1. Zn$_6$SeTe$_5$ (R3): r²SCAN theoretical E$_{gap}$ 1.58 eV
2. Ta3Ru4Cu (Pmmm), +4.5% uniaxial strain along [001]: HSE06 theoretical E$_{gap}$ 0.00 eV
3. ScInBiO2 (I4mm), +2.4% biaxial strain in the (001) plane: rMS-RPBEl theoretical E$_{gap}$ 0.00 eV
4. In$_2$AgNaSe$_3$Te (P1): r²SCAN formation energy -0.70 eV per atom
5. Zr3InB (Pm-3m): optPBE-vdW VRH Poisson's ratio 0.227, aggregate compressional wave velocity V$_P$ 5.732 km/s, transverse elastic wave velocity in the polycrystal 3.405 km/s, Θ$_D$ (elastic) 410.8 K
6. ordered In$_{0.5}$Ga$_{0.5}$S (C2): LDA volume 23.7 Å^3/atom
7. PbSn$_2$Si$_5$ (Cm): PBEsol (remark: without LO-TO splitting) highest optical phonon frequency at Γ 477 cm^-1
8. WVGe$_2$Si$_2$ (C2/m): PBEsol formation energy -0.29 eV per atom
9. SnInCu$_2$Au$_2$ (I4mm): HISS volume 18.0 Å^3/atom
10. Ba2HfTiRh2P4 (C222): SevenNet-l3i5 (machine-learned potential) formation energy -1.12 eV per atom
11. MgWPd6 (P4/mmm): EAM (force field) incompressibility 132 GPa
12. SnLi$_2$F$_6$ (P-31m): mBEEF (remark: doubtful: it includes the strain energy of another functional's geometry) formation energy -2.98 eV per atom
13. ZnP$_2$ (P6$_3$/mmc): r²SCAN (remark: without LO-TO splitting) highest optical phonon frequency at Γ 397 cm^-1
14. AuLuGe (P6$_3$mc), ε_[1-100] = +1%, uniaxial: PBEsol unit-cell parameter a 4.408 angstrom, cell length c 7.011 angstrom, calculated density 12.61 g/cm^3, nearest-neighbor distance averaged over all atoms 2.708 angstrom, minimum first-shell coordination distance d$_{min}$ of Lu 2.901 angstrom, longest Lu bond length in the first coordination shell 3.506 angstrom; vs measured: unstrained AuLuGe (P63mc): a = 4.378, c = 7.114 Å (X-ray diffraction)
15. Cu$_2$AgSbTe$_4$ (I-42m): r²SCAN elastic stiffness coefficient c$_{33}$ 65.25 GPa, elastic stiffness coefficient c$_{44}$ 24.19 GPa, VRH Poisson's ratio 0.338, aggregate compressional wave velocity V$_P$ 3.482 km/s, transverse elastic wave velocity in the polycrystal 1.723 km/s, Θ$_D$ (elastic) 186.2 K
16. CoNi3 (I4/mmm): LDA density of states within about 0.2 eV of the Fermi energy 1.314 states/eV per atom, average Fermi velocity 2.527 10⁵ m/s, spin polarization around the Fermi energy -74.14 %, largest on-site spin moment 1.616 Bohr magnetons; vs measured: CoNi3 (alloy, Fm-3m): ordered moment 1.9 μB (for Co, neutron diffuse scattering)